{"compound": "Co₃Pd", "space_group": "#166", "system": "-3% equibiaxial strain in (0001)", "method": "LDA", "total magnetic moment per atom [μB/atom]": 1.29}
{"compound": "Cu3Au-type MnPt₃", "method": "r²SCAN", "total magnetic moment per atom [μB/atom]": 1.15, "observed": "net moment = 1.01 μB/atom (give or take 0.08, on a bulk sample)"}
{"compound": "ZrVS₄", "space_group": "#187", "system": "same cell size and shape as ZrMoS₄", "method": "r²SCAN", "remark": "doubtful", "total magnetic moment per atom [μB/atom]": 0.17}
{"compound": "La₂TiNiO₆", "space_group": "#123", "method": "PBEsol", "total magnetic moment per atom [μB/atom]": 0.06}
{"compound": "CoRu", "space_group": "#67", "method": "PBE", "total magnetic moment per atom [μB/atom]": 1.15}
{"compound": "TaNbMn2Ru4", "space_group": "R-3m", "method": "PBEsol", "total magnetic moment per atom [μB/atom]": 1.02}
{"compound": "TiCrS2", "space_group": "P-3m1", "method": "r²SCAN", "total magnetic moment per atom [μB/atom]": 0.99}
{"compound": "FeCo2", "space_group": "R3m", "system": "+1.5% biaxial strain in the (10-10) plane", "method": "PBEsol", "total magnetic moment per atom [μB/atom]": 1.87}
{"compound": "Cs₂K₄Mn₂O₅", "space_group": "#136", "method": "r²SCAN", "total magnetic moment per atom [μB/atom]": 0.00}
{"compound": "Mn₃NiF₈", "space_group": "#111", "method": "r²SCAN", "total magnetic moment per atom [μB/atom]": 0.25}
{"compound": "VSnS2Se2", "space_group": "P3m1", "method": "LDA", "total magnetic moment per atom [μB/atom]": 0.17}
{"compound": "ReTiMo₂Te₈", "space_group": "#25", "method": "r²SCAN", "total magnetic moment per atom [μB/atom]": 0.06}